DFT results

We ran r2SCAN on Te incorporated on the P sublattice (Te_P) (site 2 of 3) in GaAlNP (space group Cm, no. 8) (site fraction 1/9) and found that its calculated widest DOS gap near the Fermi level E_F is 0.249 eV and its calculated highest occupied to lowest unoccupied eigenvalue gap is 0.000 eV.
When an ordered Sn₀.₅Ge₀.₂₅Si₀.₂₅(010) slab (space group P2₁/m, no. 11) (d_slab = 6.4 Å, hydrogen termination) is calculated with WC, the ionization energy is 4.6 eV.
When a neutral missing I atom (v_I) in thallous iodate (space group R3m, no. 160) (45-atom supercell, referenced to the pure elements) is calculated with r2SCAN, the E_form is 5.0 eV.
When wolframite-type gallium orthotantalate is calculated with DD-r2SCANH, the calculated widest DOS gap near the Fermi level E_F is 5.983 eV and the calculated highest occupied to lowest unoccupied eigenvalue gap is 5.983 eV. Measurements on it find a band gap of 4.61 eV (powder, diffuse reflectance).